Rb3Li2GaMo4O16 (I-42d): calculated and measured properties

Volume: calculated: r²SCAN+U 16.02 Å³/atom; r²SCAN 15.99 Å³/atom | expt.: 16.09 Å³/atom (296 K, diffraction)